{"formula": "Mg2Sn2As3", "sg": "R3m", "case": "(11-20) surface, 6.1 Å film", "xc": "DFT-PBE", "near-Fermi-level density of states (DOS, window half-width ≈ 0.2 eV) [states/eV per atom]": 0.266}
{"formula": "NbCa3O4", "sg": "Pm-3m", "case": "lutetium substitutional on calcium (Lu_Ca), 1 in 12", "xc": "r²SCAN+SOC", "near-Fermi-level density of states (DOS, window half-width ≈ 0.4 eV) [states/eV per atom]": 0.397}
{"formula": "Ge3Sn2SiN8", "sg": "Pm", "xc": "DFT-PBEsol", "average electron effective mass [m₀]": 0.23}
{"formula": "W2Mo2SSe7", "sg": "P3m1", "case": "neutral Se-on-Mo antisite (site 2 of 2), 36-atom cell, from the pure elements", "xc": "PET-OMat-S+D3(BJ) (machine-learned potential)", "formation enthalpy [eV]": 4.59}
{"formula": "CuAuCs6O2", "sg": "P-6m2", "case": "neutral cesium monovacancy (V_Cs) (site 2 of 2), 30-atom cell", "xc": "WC", "calculated width of the largest electronic gap close to EF [eV]": 1.520, "calculated E_LUMO − E_HOMO [eV]": 0.049}
{"formula": "ZnI2O6", "sg": "P3", "case": "neutral iodine monovacancy (V_I) (site 2 of 2), 27-atom cell", "expt.": "undoped ZnI2O6 (P21): optical gap 3.9 eV (at room temperature, by optical absorption)", "xc": "HSEsol", "remark": "doubtful", "calculated width of the largest electronic gap close to EF [eV]": 1.565}
{"formula": "BiSb3Se3Te3", "sg": "Cm", "case": "neutral Se vacancy (next to 6 Sb), 30-atom cell", "xc": "r²SCAN+D3(BJ)", "mean radial displacement of the defect's first coordination shell (positive outward) [Å]": -0.131, "maximum displacement of a host atom from its unrelaxed position [Å]": 0.404}
{"formula": "Al4CuRu(101) surface", "sg": "P4/mmm", "case": "10.0 Å film", "xc": "DFT (LDA)", "remark": "doubtful: it includes the strain energy of another functional's geometry", "surface energy σ [J m⁻²]": 1.48}
{"formula": "arsenopyrite-type RuSbTe(001) surface", "case": "6.1 Å film", "xc": "DFT (LDA)", "remark": "doubtful: it includes the strain energy of another functional's geometry", "surface energy σ [J m⁻²]": 1.01}
{"formula": "Zn5S3Se2", "sg": "R3m", "case": "(11-20) surface, 7.9 Å film", "xc": "DFT-PBE", "mean nearest-neighbor separation [Å]": 2.334, "slab thickness d between the centres of the outermost atoms [Å]": 6.569, "closest atom–atom distance [Å]": 2.267}
{"formula": "wurtzite HgTe(11-20) surface", "case": "11.5 Å film", "expt.": "HgTe (F-43m): ionisation energy 5.5 eV (photoelectric threshold)", "xc": "DFT-PBE", "valence band maximum below the vacuum level [eV]": 4.92}
{"formula": "trigonal SrGe2", "case": "neutral strontium monovacancy (V_Sr), 27-atom cell, Ge-rich", "xc": "RPBE+D3", "remark": "doubtful: it includes the strain energy of another functional's geometry", "formation enthalpy [eV]": 1.14}
{"formula": "AgScGe", "sg": "P-62m", "xc": "DFT-PBEsol", "near-Fermi-level density of states (DOS, window half-width ≈ 0.2 eV) [states/eV per atom]": 0.189}
{"formula": "SnSSe", "sg": "P3m1", "case": "chlorine substitutional on selenium (Cl_Se) (site 2 of 3), 1 in 12", "xc": "r²SCAN+D3(BJ)", "unit-cell parameter a [Å]": 3.745, "lattice parameter c [Å]": 18.30, "mean dopant-site bond length (CN = 3) [Å]": 2.764, "relative variation of the volume per atom [%]": 0.032}
{"formula": "AlGa3As2P2(010) surface", "sg": "Cm", "case": "7.9 Å film", "xc": "HSE06@PBE", "calculated minimum direct band gap [eV]": 2.269}
{"formula": "MoWS2Se2", "sg": "Cm", "case": "2D sheet, 2 layers", "xc": "r²SCAN+D3(BJ)", "remark": "doubtful", "valence band maximum below the vacuum level [eV]": 5.39}